DFT results

With DFT (r2SCAN), we obtain for orthorhombic Na2KCsC4 in Pmm2 a heat of formation of 0.08 eV/atom.
Calculations on orthorhombic SnHfGe2O8 in Cmm2 with PET-MAD-S 1.6 (machine-learned potential) yield a cell volume per atom of 10.8 Å3/atom.
With PBEsol+SOC, we obtain for hexagonal TaHfN2 in P63/mmc (remark: doubtful) a density of states within about 0.2 eV of the Fermi energy of 0.425 states/eV per atom.
Calculations on monoclinic lithium orthotantalate (Li3TaO4) in C2/m with hybrid DFT (HSE06) yield a calculated E_g^dir of 4.417 eV. As measured, Li3TaO4 (alloy, Fm-3m) has a smallest direct gap of 4.95 eV (diffuse reflectance).
Calculations on rhombohedral Ga2NP in R3m (ε_[1-100] = -2%, uniaxial) with TASK yield a density of states within about 0.2 eV of the Fermi energy of 0.041 states/eV per atom.
Calculations on TiGeO4 in I-4m2 (-1% biaxial strain in the (001) plane) with DFT (r2SCAN) yield a lowest ω_opt(Γ) (< 0 if imaginary) of 200.5 1/cm, an average lattice thermal conductivity at room temperature of 22.32 W/m-K, a basal-plane (⊥ c) lattice thermal conductivity at room temperature of 25.18 W/m-K, a κ_L along the c axis at room temperature of 16.60 W/m-K and an isotropic average of the lattice thermal conductivity tensor at room temperature in the absence of isotopic disorder of 22.71 W/m-K.
Calculations on tetragonal Cs2GeCl5Br in I4mm with PET-OMat-S (machine-learned potential) yield a cell volume per atom of 34.0 Å3/atom.
Calculations on rhombohedral magnesium hafnate (MgHfO3) in R3c with MACE-MPA-0 (machine-learned potential) yield a heat of formation of -3.34 eV/atom.
With GFN1-xTB (tight binding), we obtain for InN in F-43m (-3% biaxial strain in the (110) plane) a strain energy per atom of 12.77 meV per atom and an average in-plane stress (tensile positive) of -4.019 GPa.
With PET-OMat-S (machine-learned potential), we obtain for tetragonal Pt3Mn2 in I4/mmm (remark: not the ground state) an elastic stiffness coefficient c44 of 80.21 GPa, a Poisson's ratio (Hill) of 0.318, an isotropic aggregate V_P of 4.025 km/s, a polycrystalline shear wave velocity of 2.082 km/s and a Θ_D (elastic) of 281.0 K.
With DFT (r2SCAN), we obtain for cubic SnCu2 in Fm-3m a heat of formation of 0.27 eV/atom.
With DFT-PBEsol, we obtain for GaP in P42/mnm a lowest ω_opt(Γ) (< 0 if imaginary) of 27.68 1/cm, an average lattice thermal conductivity at room temperature of 44.53 W/m-K, a basal-plane (⊥ c) lattice thermal conductivity at room temperature of 38.85 W/m-K, a κ_L along the c axis at room temperature of 55.91 W/m-K and an isotropic average of the lattice thermal conductivity tensor at room temperature in the absence of isotopic disorder of 46.39 W/m-K. In experiments on GaP (F-43m), the thermal conductivity is 110 W/(m K) (300 K). In experiments on GaP (cubic, F-43m), the thermal conductivity is 0.77 W/(cm K) (300 K). In experiments on GaP (zincblende, F-43m), the thermal conductivity is 77 W/(m K) (298 K).